Within r2SCAN+rVV10, tetragonal Ga<sub>2</sub>ZnGeN<sub>4</sub> (space group I-42m) is found to have an average volume per atom of 11.3 Å³ per atom.
Within r2SCAN+rVV10, ZrVW (space group Imma) is found to have an average volume per atom of 17.3 Å³ per atom.
monoclinic Cd<sub>6</sub>Sr<sub>11</sub>Sb<sub>12</sub> (space group C2/m) was studied in r2SCAN meta-GGA, where its average volume per atom equals 32.8 Å³ per atom. When Cd6Sr11Sb12 (C2/m) is measured, the volume is 32.08 Å³/atom (diffraction).
Within r2SCAN+rVV10, orthorhombic Bi<sub>3</sub>LaO<sub>4</sub>Br<sub>4</sub> (space group Amm2) is found to have an average volume per atom of 21.0 Å³ per atom.
tetragonal In<sub>3</sub>CuAs<sub>2</sub>Se<sub>2</sub> (space group P-4m2) was studied in r2SCAN+rVV10, where its average volume per atom equals 26.2 Å³ per atom.
hexagonal Al<sub>8</sub>Ag<sub>7</sub>NaO<sub>16</sub> (space group P-6m2) was studied in HSE06 hybrid DFT, where its average volume per atom equals 11.0 Å³ per atom.
Within r2SCAN meta-GGA, Zr35Al (space group P-6m2) (no spin) is found to have an average volume per atom of 23.3 Å³ per atom.
orthorhombic MoTa<sub>4</sub>S<sub>10</sub> (space group Cmcm) was studied in r2SCAN+rVV10, where its average volume per atom equals 19.2 Å³ per atom.
Within OFR2, hexagonal NiWP (space group P-62m) is found to have an average volume per atom of 12.1 Å³ per atom.
tetragonal Cu<sub>4</sub>Pd<sub>8</sub>La (space group I4/mmm) was studied in r2SCAN meta-GGA, where its average volume per atom equals 15.2 Å³ per atom.
tetragonal BiPd<sub>2</sub>Lu<sub>5</sub> (space group I4/mcm) was studied in r2SCAN+rVV10, where its average volume per atom equals 23.9 Å³ per atom.
Within PBE0, rhombohedral Al<sub>31</sub>AuO<sub>48</sub> (space group R3) is found to have an average volume per atom of 8.6 Å³ per atom.